DFT results

Cu2PdCl6 (space group P-31m, trigonal) / r²SCAN / volume per atom 19.3 Å³ per atom
K4Cr3O6Cl7 (space group P-1) / r²SCAN / formation energy per atom -1.85 eV per atom
K3TiCl2F4 (space group Pmna, orthorhombic) / r2SCAN+U / formation energy per atom -2.98 eV per atom
Cs2PtI2Cl4 (space group I4/mmm, tetragonal) / HSE06, on r2SCAN+rVV10's cells / pressure coefficient of the HSE06 band gap -210.4 meV per GPa / HSE06 band gap volume deformation potential 4.42 eV
La3HfBi5 (space group P63/mcm, hexagonal) / r2SCAN+rVV10 / volume per atom 30.1 Å³ per atom [measured: volume = 29.77 Å³/atom (293 K, diffraction)]
NaBeN (space group Pnma), temperature: 300 / PET-MAD, anharmonic (SCPH), on a structure that the potential relaxed and DFT didn't / minimum static SCPH frequency in the supercell at 300 K with a machine-learning interatomic potential 45 1/cm / static-limit frequency of the lowest-lying mode that doubles the unit cell, from SCPH at 300 K with a machine-learned force field 45 1/cm / anharmonicity measure σ including zero-point motion at 300 K from SCPH with a machine-learned potential 0.21 / F_vib(300 K, SCPH, MLIP) 63.6 meV per atom / temperature above which the structure is dynamically stable by SCPH with a machine-learning interatomic potential 0.0 K / degree of anharmonicity σ at 300 K from SCPH with a machine-learning interatomic potential, neglecting zero-point vibrations 0.19
Ba2Ca(BO3)2 (space group C2/m) / derived from r2SCAN and from AFQMC on cohesion (with the RPA's size correction) / cohesive energy per unit volume (AFQMC) 0.452 eV/Å³
V3O3F2 (space group C2/c, monoclinic) / r2SCAN+U / volume per atom 11.1 Å³ per atom
ZnTeO3 (space group Pnma, orthorhombic) / r²SCAN / formation energy per atom -1.26 eV per atom [measured: ZnTeO3 (amorphous): formation enthalpy = -689.6 kJ/mol]
CaHgO2 (space group R-3m) / r²SCAN / clamped-ion permittivity ε_∞ computed with the r2SCAN functional 3.85
KAuO (space group I4/mmm, tetragonal) / r²SCAN / formation energy per atom -0.96 eV per atom
ZnV2O6 (space group C2, monoclinic) / r²SCAN / total magnetic moment per atom 0.00 μ_B/atom
Sc2TeO6 (space group P42/mnm) / r²SCAN / formation energy per atom -2.69 eV per atom
EuTa2O6 (space group P4/mmm, tetragonal) / GGA-PBE / formation energy per atom -2.99 eV per atom
Sc2Co3In (space group P63/mmc, hexagonal) / r²SCAN / total magnetic moment per atom 0.64 μ_B/atom
LiMnRuBr6 (space group P312, trigonal) / r2SCAN+U+rVV10 / volume per atom 26.0 Å³ per atom